DFT results

Task: estimate the r2SCAN+rVV10 result for an As substitutional on S in MoSCl3 (P-1) (on 1 of 8 sublattice sites) (remark: doubtful: it includes the strain energy of another functional's geometry).
Answer: substitution energy 0.77 eV

Q: What does HSE give for a neutral Ca interstitial in Ca3FeN3 (P63/m) (28-atom cell, from the pure elements) (remark: doubtful: it includes the strain energy of another functional's geometry)?
A: The defect formation energy is -0.03 eV.

Q: What does GGA-PBEsol give for a neutral Ca vacancy in Ca2Ni3P4 (P-4m2) (36 atoms/cell)?
A: The mean density of states in a window of roughly ±0.4 eV centred on EF is 0.539 states/eV per atom.

Task: estimate the PBE0-1/3 result for ordered In0.2Ga0.8N (Cm).
Answer: calculated largest energy gap near the Fermi level 3.657 eV and calculated electronic gap between occupied and empty levels 3.657 eV
As measured, In0.2Ga0.8N (alloy, P63mc) has a band gap of 2.66 eV (film, 45 nm, band-edge photoluminescence peak).

Task: estimate the PBEsol+DMFT result for a Ge substitutional on Sn (site 1 of 3) in LaV6Sn6 (P6/mmm) (on 1 of 18 sublattice sites).
Answer: highest long-lived on-site d-electron moment in the paramagnetic (PM) phase 0.361 Bohr magnetons and largest unscreened (instantaneous) d-shell local moment 1.982 Bohr magnetons

Task: estimate the GGA-PBEsol result for the (100) surface plane of TaMo2Si6 (C2/m) (11.8 Å slab).
Answer: calculated band gap Eg 0.00 eV

Q: What does BEEF-vdW give for Pt2Ag3 (R-3m)?
A: The mean density of states in a window of roughly ±0.4 eV centred on EF is 0.403 states/eV per atom.

Task: estimate the GGA-PBEsol result for the (110) surface of ScAuZnIn (F-43m) (4.7 Å film) (remark: doubtful).
Answer: mean density of states in a window of roughly ±0.2 eV centred on EF 0.694 states/eV per atom

Q: What does GGA-PBEsol give for BaTaRhO6 (P312)?
A: The Hill shear modulus is 34.37 GPa, the aggregate Young's modulus Y (VRH) is 92.01 GPa, the elastic constant C11 is 182.7 GPa and the elastic constant C12 is 95.50 GPa.

Q: What does r²SCAN give for a neutral Ba vacancy (site 3 of 3) in Ba3LaS4 (P2/c) (32 atoms/cell)?
A: The mean density of states in a window of roughly ±0.4 eV centred on EF is 0.242 states/eV per atom.

Task: estimate the PET-MAD-S 1.6+D3(BJ) (machine-learned potential) result for K2SBr6 (Fm-3m).
Answer: volume per atom 29.5 Å^3/atom

Q: What does optB88-vdW give for a neutral As vacancy in Sc8As3Te4S (R-3m) (32-atom cell, from the pure elements) (remark: doubtful: it includes the strain energy of another functional's geometry)?
A: The defect formation energy is 4.07 eV.

Q: What does vdW-DF-cx give for the (110) surface plane of Ba5Ca (P4/mmm) (10.3 Å slab)?
A: The work function is 0.71 eV.

Q: What does EV93 give for the (100) surface plane of YCoSn (Pnma) (10.8 Å slab)?
A: The mean density of states in a window of roughly ±0.2 eV centred on EF is 0.749 states/eV per atom.

Q: What does HSE give for a Zr substitutional on Ti in Li2TiTeO6 (R3) (on 1 of 4 sublattice sites)?
A: The calculated largest energy gap near the Fermi level is 4.055 eV and the calculated electronic gap between occupied and empty levels is 4.055 eV.
In the lab, undoped Li2TiTeO6 (Pnn2) shows a band gap of 3.67 eV.

Q: What does DSH give for a Pt substitutional on In (site 2 of 2) in rhombohedral InSe (on 1 of 14 sublattice sites)?
A: The total spin moment ms of the cell is 1 Bohr magnetons and the highest spin moment of any atom is 0.495 Bohr magnetons.